With DFT-LDA, we obtain for Mo4Se7Te (Pm) ((001) biaxial strain, ε = +4.5%) (remark: doubtful: the gap is so narrow that the bands may be inverted) a directionally averaged hole effective mass (harmonic mean) of 0.732 mₑ. With TPSS, we obtain for Nb2GeAs (P63/mmc) a D(E) averaged from about 0.2 eV below to about 0.2 eV above E_F of 0.553 states/eV per atom. With MACE-MPA-0 (machine-learned potential), we obtain for Fe3Co5 (Pmm2) (-0.75% uniaxial deformation along [001]) an elastic strain energy of 0.409 meV atom⁻¹ and an axial stress under uniaxial loading (tensile positive) of -1.527 GPa. Calculations on Ag3Cu2Cl5 (C2/m) ((010) biaxial strain, ε = -3%) with GGA-PBEsol yield a mean atomic volume of 20.3 Å³ per atom. With GGA-PBEsol, we obtain for SnSiO4 (Cmmm) (on the lattice of SnGeO4) an arithmetic mean of the Voigt and Reuss shear moduli of 102.5 GPa and a Hill-averaged Young's modulus of 253.2 GPa. Calculations on α-ThSi2-type strontium disilicide with DFT-LDA yield a D(E) averaged from about 0.2 eV below to about 0.2 eV above E_F of 0.277 states/eV per atom. With GGA-PBEsol, we obtain for Na2Zn2CSe (P4mm) (-1.5% uniaxial strain along [110]) a lattice constant a of 3.823 Å, a length of lattice vector c of 7.122 Å, a ρ_calc of 4.273 g cm⁻³, an average nearest-neighbour interatomic distance of 2.440 Å, a shortest Se nearest-neighbour distance of 2.778 Å and a d_max from Se to its first coordination shell of 2.875 Å. With HSE06+D3(BJ), we obtain for a freestanding sheet of arsenic(III) selenide (uniaxial strain of -1.2% parallel to the shortest primitive vector) a calculated E_g^dir of 1.396 eV. Calculations on NaMnSb (P4/nmm) (-2% uniaxial deformation along [110]) with GGA-PBEsol yield a max. atomic spin moment m_s of 3.572 μ_B, an elastic strain energy of 1.631 meV atom⁻¹ and an axial stress under uniaxial loading (tensile positive) of -1.161 GPa. In experiments on unstrained NaMnSb (P4/nmm), the ordered moment is 4.08 μB (powder, for Mn, 24 K, neutron diffraction). With GFN1-xTB (tight binding), we obtain for GeSi5 (Imm2) (pressurized to 2 GPa) a frequency of the lowest Γ-point optical mode (negative values denote imaginary frequencies) of 96.66 1/cm. With rVV10, we obtain for Ge2InSbTe5 (P3m1) (-3% uniaxial deformation along [1-100]) a lattice constant a of 4.230 Å, a length of lattice vector c of 17.80 Å, a ρ_calc of 6.021 g cm⁻³, an average nearest-neighbour interatomic distance of 2.938 Å, a shortest Sb nearest-neighbour distance of 3.037 Å and a d_max from Sb to its first coordination shell of 3.211 Å. In experiments on unstrained Ge2InSbTe5 (trigonal, P-3m1), the density is 6.4356 g/cm³ (X-ray density from lattice parameters). Calculations on InGaPAs (C2) (C2-ordered) with GGA-PBE yield a total-energy difference E − E(ordered I212121) of 1.108 meV atom⁻¹. With bond-order (force field), we obtain for CdZn3Te4 (Amm2) (+1.6% uniaxial deformation along [001]) a mean atomic volume of 29.1 Å³ per atom. With PET-OMAD-S (machine-learned potential), we obtain for In2AuP3 (P3m1) (remark: without LO-TO splitting) a top zone-centre optical mode of 314 1/cm. With PET-OMat-S (machine-learned potential), we obtain for CoPtSi2Ge2 (R-3m) an E_form of -0.32 eV per atom. Calculations on RbNaH2O2 (Pm) (-3% uniaxial strain along [001], other dimensions held) with GGA-PBEsol yield a frequency of the lowest Γ-point optical mode (negative values denote imaginary frequencies) of -225.7 1/cm and an average high-frequency dielectric constant of 2.368. Calculations on VSnS4 (C2/m) with rVV10 yield a mean atomic volume of 20.9 Å³ per atom. With GW (G0W0 from LDA), we obtain for InAl2As3 (P3m1) a calculated energy band gap of 1.16 eV. With TPSS, we obtain for TiSiO4 (F-43m) a calculated E_g^dir of 4.282 eV. With PET-OMat-S (machine-learned potential), we obtain for FeCo4Ni3 (P-4m2) a frequency of the lowest Γ-point optical mode (negative values denote imaginary frequencies) of 157.2 1/cm. Calculations on CoCu (R-3m) with MEAM (force field) (remark: without LO-TO splitting) yield a top zone-centre optical mode of 231 1/cm. With GGA-PBEsol, we obtain for ZnGe4S5 (I4/mmm) (pressurized to 2 GPa) a calculated energy band gap of 0.00 eV. With GGA-PBE, we obtain for WMoO6 (Pmm2) a lattice constant a of 3.791 Å, a unit-cell edge length b of 7.534 Å, a length of lattice vector c of 4.040 Å, a ρ_calc of 5.407 g cm⁻³, an average nearest-neighbour interatomic distance of 1.824 Å and a shortest Mo nearest-neighbour distance of 1.717 Å. Calculations on GaAl5N6 (R3) with GGA-PBEsol yield a directionally averaged hole effective mass (harmonic mean) of 0.635 mₑ. With PET-OMat-S (machine-learned potential), we obtain for HTiS2 (Cmcm) a frequency of the lowest Γ-point optical mode (negative values denote imaginary frequencies) of -702.2 1/cm. Calculations on Ga2TeSe (P3m1) (+1.6% biaxial strain in the (0001) plane, other dimensions held) with GW (G0W0 from PBE) yield a calculated energy band gap of 0.66 eV. Experimentally, GaTe0.5Se0.5 (alloy, monoclinic, C2/m) has a band gap of 1.8 eV (nanostructure, photoluminescence). With GGA-PBE, we obtain for HfNiGe2 (Pmc21) ((001) biaxial strain, ε = +0.5%) a lattice constant a of 3.144 Å, a unit-cell edge length b of 6.773 Å, a length of lattice vector c of 6.254 Å, a ρ_calc of 9.538 g cm⁻³, an average nearest-neighbour interatomic distance of 2.508 Å and a shortest Ni nearest-neighbour distance of 2.409 Å. Calculations on K2CuBiCl6 (Fm-3m) with GGA-PBE yield an effective mass of electrons of 0.38 mₑ. With GGA-PBEsol, we obtain for GeSi3O8 (C2) (-3% uniaxial strain along [001]) a mean atomic volume of 14.3 Å³ per atom. With GGA-PBE, we obtain for arsenic(II) sulfide (Fm-3m) an elastic stiffness constant C11 of 117.5 GPa, an elastic stiffness constant C12 of 53.78 GPa and an elastic stiffness constant C44 of -3.38 GPa. With DFT-LDA, we obtain for SnBi2P2I2 (R3m) (pressurized to 6 GPa) a mean atomic volume of 25.4 Å³ per atom. Calculations on Mo4SSe7 (P3m1) with DFT-LDA yield an effective mass of electrons of 0.58 mₑ.